DFT results

- orthorhombic Ba2In2O5, +1.2% [100] uniaxial strain: r²SCAN V/N 17.1 A^3/atom; vs measured: unstrained Ba2In2O5 (Ima2): volume 16.97 Å³/atom (diffraction)
- TiTa4Mo (P-1): HSE06 V/N 17.5 A^3/atom
- 2H-CuAlO2 (P63/mmc): PET-MAD-S 1.6 (machine-learned potential) V/N 9.9 A^3/atom; vs measured: volume 9.99 Å³/atom (diffraction)
- CsI3 (R-3m): TM V/N 44.9 A^3/atom; vs measured: CsI3 (Pnma): volume 47.45 Å³/atom (diffraction)
- NaAgAl2S4 (I-4), -1% biaxial strain in the (001) plane: GGA-PBEsol V/N 21.5 A^3/atom
- ScNaTe2 (P-421m): MS-B86bl V/N 29.8 A^3/atom
- LaNiO4 (P-1): HISS V/N 12.8 A^3/atom
- LaAuSn (P63/mmc): r²SCAN V/N 26.9 A^3/atom